DFT results

DFT (r2SCAN) gives Y3LuAl2O9 (P31m) a formation enthalpy of -3.58 eV/atom.
DFT (PBEsol) predicts that GeTiO4 (Pmmm) has a formation enthalpy of -2.42 eV/atom.
DFT (PBEsol) gives natisite-type lithium titanosilicate a formation enthalpy of -2.81 eV/atom.
DFT (PBE) predicts that TaNbW2O8 (Cmmm) (remark: doubtful: it includes the strain energy of another functional's geometry) has a formation enthalpy of -2.19 eV/atom.
optB88-vdW gives PtPdSi (C2/m) (remark: doubtful: it includes the strain energy of another functional's geometry) a formation enthalpy of -0.53 eV/atom.
DFT (PBE) gives TaNb2CN2 (Immm) a formation enthalpy of -0.87 eV/atom.
PET-OMAD-S (machine-learned potential) gives a sheet of Zr2SnPtSe8 a formation enthalpy of -0.77 eV/atom.
DFT (r2SCAN) gives InAl2P3 (P3m1) (remark: doubtful: it includes the strain energy of another functional's geometry) a formation enthalpy of 0.15 eV/atom.
rVV10 gives SnGeS2 (Pmc21) a formation enthalpy of -0.52 eV/atom.
rev-vdW-DF2 predicts that CdI2-type nickel(IV) oxide has a formation enthalpy of -0.86 eV/atom.
DFT (LDA) predicts that a sheet of 4H-SnS2 (P63mc) (1 layer) (remark: doubtful: it includes the strain energy of another functional's geometry) has a formation enthalpy of -0.48 eV/atom.
DFT (r2SCAN) gives strontium disilicide (P4332) a formation enthalpy of -0.42 eV/atom. Experiment gives SrSi2 (I41/amd) a formation enthalpy of -120.9 kJ/mol (298 K, Knudsen effusion mass spectrometry and weight loss).
DFT (LDA) gives zinc-blende GaAs (F-43m) (remark: doubtful: it includes the strain energy of another functional's geometry) a formation enthalpy of -0.29 eV/atom. In the lab, it shows a formation enthalpy of -71 kJ/mol (298 K).
PET-OMat-S (machine-learned potential) predicts that Pb2SSe (P4/nmm) has a formation enthalpy of -0.55 eV/atom.
DFT (r2SCAN) predicts that Ta3B4 (Immm) (remark: doubtful: it includes the strain energy of another functional's geometry) has a formation enthalpy of -0.81 eV/atom.
DFT (LDA) predicts that CdZnSe2 (P3m1) has a formation enthalpy of -0.58 eV/atom.